ordered ReGa0.5Al0.5 in P4mm | r²SCAN | bulk modulus K: 240 GPa
Na5InO4 in Pmmn | r²SCAN | shear modulus μ: 24.3 GPa | modulus of elasticity in tension: 63.6 GPa
PON in I212121 | r²SCAN | net magnetic moment μ: 0.00 μB per atom
ZnGa2TeSe3 in P1 | r²SCAN+rVV10 | volume per atom: 25.3 Å³ per atom
Sr4Cu(AsO4)3 in I-42d | r²SCAN | high-frequency dielectric constant ε∞ (r2SCAN): 3.04
Na2TiGeO5 in P4/nmm | HSE06 | volume per atom: 12.7 Å³ per atom [experiment: volume 13.74 Å³/atom (diffraction)]
Li2Bi4Te in R-3m | r²SCAN+D4 | exfoliation energy: 22.8 meV/Å^2 | exfoliation energy per unit area without the van der Waals term: 12.9 meV/Å^2
Cs3Zn3BiP2 in Cmcm, (110)-oriented surface | r²SCAN | ionization energy: 3.23 eV
InHf29N40 in C2/m | r²SCAN | volume per atom: 13.2 Å³ per atom
Sc2GaAlS6 in R3m | HSE06+D3 | net magnetic moment μ: 0.00 μB per atom
In8Ga6AlMoF32 in P2/m | HSE06 | calculated band-gap energy: 3.35 eV
Ni3Cr4O9 in C2/c | r²SCAN | shear modulus μ: 104 GPa | modulus of elasticity in tension: 264 GPa
KIr8Ga6Bi2 in P4/mmm | r²SCAN | area-weighted mean surface energy from the Wulff construction: 0.46 J m⁻² | largest {hkl} Wulff area fraction: 75 % | equilibrium morphology flatness: 6.29 | crystal elongation from the Wulff construction: 1 | Wulff shape sphericity Ψ: 0.56 | formation energy of a 5 nm nanoparticle: -0.246 eV atom⁻¹
anatase TiO2 in I41/amd, (101)-oriented surface, on: anion | r²SCAN+U | H adsorption energy at an anion site: 0.14 eV
La3ThO6I in C2/m | r²SCAN | net magnetic moment μ: 0.00 μB per atom
BaTe4 in P21/c | r²SCAN | bulk modulus K: 24 GPa